When ScSnSbO₆ (P4₂nm) is calculated with r2SCAN meta-GGA, the formation energy is -2.33 eV per atom.

When Fe₈Co₁₁Ge₄ (P4̄2m) is calculated with r2SCAN meta-GGA, the shear modulus is 105 GPa and the Young's modulus is 268 GPa.

We ran HSE06 hybrid DFT on InNbO₃ (P4mm) and found that its theoretical least direct gap is 1.76 eV.

We ran r²SCAN+rVV10 on vulcanite copper monotelluride and found that its formation energy is -0.07 eV per atom. In experiments on it, the formation enthalpy is -23.6 kJ/mol, or -0.1223 eV/atom (powder, 298 K, emf).

When Cs₂Ag₂PdTe₃ (P2₁/m) is calculated with r²SCAN+rVV10, the shear modulus is 11 GPa and the Young's modulus is 30 GPa.

When a (113)-oriented surface of BaRhPdInPb (P4/nmm) is calculated with r2SCAN meta-GGA, the surface energy is 0.84 J/m².

When a (001)-oriented surface of TiNi₁₅Cu₁₄H₁₆ (P1) is calculated with r2SCAN meta-GGA (remark: on the TiNi4H5 side of (001), nearest to Ni), the barrier to splitting gaseous H2 in r2SCAN is 0.11 eV.

When CdIn₂SnN₄ (Pc) is calculated with r²SCAN+rVV10, the net magnetic moment is 0.00 μB per atom.

When a (001)-oriented surface of Rb₆Cr₂Se₇ (C2) is calculated with r²SCAN+rVV10, the surface energy is 0.23 J/m².

When a (100)-oriented surface of NiIrSn₃ (Pnma) is calculated with r2SCAN meta-GGA, the adsorption energy of whole H2S in r2SCAN is -0.17 eV.

When Ba3PdAu2Al9 (P4/nmm) is calculated with r2SCAN meta-GGA, the density is 5.61 g/cm³, the energy above competing phases is 34 meV/atom, the cohesive energy is 3.79 eV/atom and the states at Fermi level is 0.45 per eV per atom.

When Hf₈Zr₈C₁₂F₉ (P3̄m1) is calculated with r2SCAN meta-GGA, the shear modulus is 83 GPa and the Young's modulus is 208 GPa.

When Y₂CoAl (Pnma) is calculated with r2SCAN meta-GGA, the formation energy is -0.21 eV per atom.

We ran r2SCAN meta-GGA on a neutral vacant N site in ZrW₃N₆ (P6₃/mcm) (N-rich conditions) and found that its formation energy is 1.20 eV.

We ran HSE06 hybrid DFT on K₂CaTaAs₃ (Pnma) and found that its theoretical least direct gap is 1.44 eV.

When Ni₃SbAs (Amm2) is calculated with r2SCAN meta-GGA, the volume is 14.3 Å³ per atom.

We ran the study of a defect (r²SCAN, against HSE06's band edges) on interstitial F in wolframite-type GaTaO4 (P2/c) and found that its defect's formation energy in mid-gap, under the growth that favours it is 3.30 eV and its mid-gap cost of interstitial F from its element is 0.53 eV.

When OsIr (P4/mmm) is calculated with r2SCAN meta-GGA, the bulk modulus is 404 GPa.

We ran HSE06 hybrid DFT on Mg₇HfSn₇GeF₄₈ (R3) and found that its theoretical band gap with spin-orbit coupling is 4.79 eV.

When a (101̄)-oriented surface of Y₄Hf₅N₁₀ (P2/m) is calculated with r2SCAN meta-GGA, the surface energy is 1.72 J/m².

When a (130)-oriented surface of Ti₃TaN₂ (Cmcm) is calculated with r2SCAN meta-GGA, the surface energy is 2.54 J/m².

When a (111)-oriented surface of Mg₈MoSn₇Sb₁₆ (P4̄) is calculated with r²SCAN+rVV10 (remark: may be polar), the surface energy is 0.63 J/m².

When YSiTe3 (R-3) is calculated with r2SCAN meta-GGA, the theoretical least direct gap is 1.50 eV.

We ran r2SCAN meta-GGA on TeO2 (P21/c) and found that its formation energy is -1.03 eV per atom. Measurements on TeO2 (P43212) find a formation enthalpy of -321.6 kJ/mol, or -1.111 eV/atom (combustion calorimetry).